Calculated properties

## Mg2CoH5 (P4/nmm)
HSE06 hybrid DFT results
calculated largest eigenvalue gap in the neighborhood of the Fermi level: 1.134 eV
calculated energy of the lowest unoccupied state relative to the highest occupied state: 1.134 eV
lab value: band gap = 2.0 eV (empty Mg p-states to valence band edge, X-ray absorption and emission)

## trigonal RbMgSbBr6 (P312), chlorine-for-bromine substitution (Cl_Br), 16.7% Cl substitution
DFT (PBEsol) results
calculated largest eigenvalue gap in the neighborhood of the Fermi level: 3.046 eV
calculated energy of the lowest unoccupied state relative to the highest occupied state: 3.046 eV

## rhombohedral Ba2SrReO6 (R-3), neutral strontium on the barium site (Sr_Ba), supercell size: 30 atoms
HSE06 hybrid DFT results
calculated largest eigenvalue gap in the neighborhood of the Fermi level: 2.070 eV
calculated energy of the lowest unoccupied state relative to the highest occupied state: 1.258 eV
total magnetization of the cell: 1 μ_B
maximum local spin moment: 0.454 μ_B

## trigonal ordered Ga0.5Al0.5Te0.125Se0.875 (P3m1), mercury-for-gallium substitution (Hg_Ga) (site 2 of 4), 1 of 16 replaced
TM results
remark: doubtful: the moment doesn't fit the electron count, so bands are partly filled on this k-mesh
calculated largest eigenvalue gap in the neighborhood of the Fermi level: 0.777 eV
calculated energy of the lowest unoccupied state relative to the highest occupied state: 0.000 eV

## cristobalite-type germania (P41212), neutral oxygen interstitial (O_i), supercell size: 24 atoms
r2SCAN0 results
calculated largest eigenvalue gap in the neighborhood of the Fermi level: 5.617 eV
calculated energy of the lowest unoccupied state relative to the highest occupied state: 5.617 eV
lab value: undoped GeO2 (rutile, P42/mnm): band gap = 4.68 eV (10 K, optical absorption)

## monoclinic PdSiS3 (C2/m), gold-for-palladium substitution (Au_Pd), 1 of 6 replaced
HSE06 hybrid DFT results
calculated largest eigenvalue gap in the neighborhood of the Fermi level: 1.015 eV
calculated energy of the lowest unoccupied state relative to the highest occupied state: 0.821 eV
total magnetization of the cell: 1 μ_B
maximum local spin moment: 0.341 μ_B

## Li2InGaS4 (I-4)
HSE06 hybrid DFT results
calculated largest eigenvalue gap in the neighborhood of the Fermi level: 3.689 eV
calculated energy of the lowest unoccupied state relative to the highest occupied state: 3.689 eV

## Cu2HgSnS4 (I-42m), V substituting for Sn, 1 in 4
PBEsol0 results
calculated largest eigenvalue gap in the neighborhood of the Fermi level: 1.768 eV
calculated energy of the lowest unoccupied state relative to the highest occupied state: 1.768 eV
total magnetization of the cell: 0.999 μ_B
maximum local spin moment: 1.187 μ_B
lab value: undoped Cu2HgSnS4 (I-42m): band gap = 0.9 eV (powder, diffuse reflectance)

## Sr4GeS5 (I4)
r2SCAN meta-GGA results
calculated largest eigenvalue gap in the neighborhood of the Fermi level: 2.803 eV
calculated energy of the lowest unoccupied state relative to the highest occupied state: 2.803 eV

## orthorhombic Zn2PN3 (Cmc21), selenium-for-nitrogen substitution (Se_N) (next to 1 P), 1 of 18 replaced
vdW-DF-C09 results
calculated largest eigenvalue gap in the neighborhood of the Fermi level: 1.385 eV
calculated energy of the lowest unoccupied state relative to the highest occupied state: 0.000 eV
lab value: Zn2PN3 (Cmc21): optical gap = 3.7 eV (at an unstated temperature, by diffuse reflectance spectroscopy, on a powder)

## orthorhombic BeCd2O3 (Cmc21)
DD-RSH-CAM results
calculated largest eigenvalue gap in the neighborhood of the Fermi level: 3.292 eV
calculated energy of the lowest unoccupied state relative to the highest occupied state: 3.292 eV

## monoclinic ordered Mg0.375Zn0.625O (Pm)
DFT-LDA results
calculated largest eigenvalue gap in the neighborhood of the Fermi level: 1.179 eV
calculated energy of the lowest unoccupied state relative to the highest occupied state: 1.179 eV

## orthorhombic K2PdS2 (Cmc21), neutral palladium interstitial (Pd_i), supercell size: 30 atoms
DD-RSH-CAM results
calculated largest eigenvalue gap in the neighborhood of the Fermi level: 2.645 eV
calculated energy of the lowest unoccupied state relative to the highest occupied state: 2.645 eV

## ZnC4H4O4 (C2), neutral O vacancy (site 2 of 2), 52-atom cell
RS-DDH results
calculated largest eigenvalue gap in the neighborhood of the Fermi level: 6.948 eV
calculated energy of the lowest unoccupied state relative to the highest occupied state: 6.948 eV

## orthorhombic BTO, lutetium-for-barium substitution (Lu_Ba), 12.5% Lu substitution
DFT-LDA results
calculated largest eigenvalue gap in the neighborhood of the Fermi level: 2.128 eV
calculated energy of the lowest unoccupied state relative to the highest occupied state: 0.000 eV
lab value: BaTiO3 (P4mm): band gap = 3.1 eV (undoped, approximate)

## orthorhombic Na2Te2O7 (Imma)
HSE06 hybrid DFT results
calculated largest eigenvalue gap in the neighborhood of the Fermi level: 2.686 eV
calculated energy of the lowest unoccupied state relative to the highest occupied state: 2.686 eV